DFT results

formula & symmetry & system & theory & remark & result & experimental value \\
\hline
Ru2GeSi & P4/mmm & As substituting for Si, 25% As & PBE & - & density of states within about 0.4 eV of the Fermi level 0.275 states/eV per atom & - \\
SnGeSi$_{14}$ & Cm, monoclinic & - & PBE & doubtful & mean electron effective mass 0.26 m_e & - \\
MgSiP$_{2}$ & Pna2$_{1}$, orthorhombic & (010) face, d$_{slab}$ = 4.0 Å & r²SCAN+rVV10 & - & computed smallest direct gap 1.910 eV & bulk MgSiP2 (chalcopyrite, I-42d): band gap 2.34 eV (UV-vis-NIR transmittance) \\
Fe$_{2}$Ni$_{4}$LiZnAl$_{4}$ & Pm, monoclinic & - & MACE-MPA-0 (machine-learned potential) & - & volume 12.0 Å³/atom & - \\
yttrium scandium indium nitride (YSc$_{2}$InN$_{4}$) & I$\bar{4}$m2, tetragonal & (100) face, d$_{slab}$ = 4.6 Å & PBEsol & - & computed smallest direct gap 0.975 eV & - \\
Fe & Fm$\bar{3}$m, cubic & - & LDA & doubtful & density of states within about 0.2 eV of the Fermi level 1.568 states/eV per atom; mean Fermi velocity 3.887 10⁵ m/s & - \\
Hf$_{2}$SnGeO$_{8}$ & Pm, monoclinic & - & LDA & doubtful: the cell and its end members may not have kept one structure & energy of mixing from HfSnO4 and HfGeO4 in the P21/m structure 36.00 meV/atom & - \\
B$_{6}$C$_{3}$SeS$_{2}$ & - & nanosheet & r²SCAN+rVV10 & - & hole mass (harmonic mean over directions) 0.358 m_e & - \\
Al$_{4}$N$_{3}$F$_{3}$ & C2, monoclinic & - & PBE & - & volume 10.0 Å³/atom & - \\
CrB-type CaSi & - & (001) face, d$_{slab}$ = 13.5 Å & r2SCAN & doubtful: it includes the strain energy of another functional's geometry & surface energy 0.76 J/m2 & - \\
TiSSe & P3m1, trigonal & nanosheet, 1 ML & r2SCAN & - & work function 5.52 eV & - \\
manganese vanadium phosphide (MnVP$_{2}$) & Pmn2$_{1}$, orthorhombic & - & PBEsol & - & volume 12.0 Å³/atom & - \\
θ-TaN & P$\bar{6}$m2, hexagonal & (11$\bar{2}$0) face, d$_{slab}$ = 13.2 Å & LDA & - & density of states within about 0.2 eV of the Fermi level 0.380 states/eV per atom & - \\
YSbI$_{6}$ & R3, rhombohedral & nanosheet, 2L & r²SCAN+D3(BJ) & - & cleavage energy 0.18 J/m2 & - \\
Co & Fd$\bar{3}$m, cubic & (001) face, d$_{slab}$ = 7.5 Å & SevenNet-0 (machine-learned potential) & - & surface energy 2.23 J/m2 & Co (phase not stated): mean surface energy 2.282 J/m² (high temperature, printed temperature unit doubtful) \\
PdTe2 & P-3m1 & (10-10) surface, 14.0 Å film & optB88-vdW & - & density of states within about 0.2 eV of the Fermi level 0.381 states/eV per atom & - \\